First-principles data

[B3LYP+D3(BJ)-ATM] gallium aluminum nitride (Ga3AlN4) (R-3m), keeping the Sc3AlN4 lattice: calculated lowest direct bandgap = 1.984 eV [measured: Ga3AlN4 (alloy, P63mc): band gap 3.95 eV (film, 106 nm, 300 K, spectroscopic ellipsometry)]
[PBE] chalcopyrite CuAlTe2: calculated lowest direct bandgap = 1.020 eV [measured: band gap 2.06 eV]
[PBE+D3] As, 2D sheet, -1% in-plane biaxial strain: calculated lowest direct bandgap = 0.394 eV
[PBE] SnSiO4 (Cc): calculated lowest direct bandgap = 3.113 eV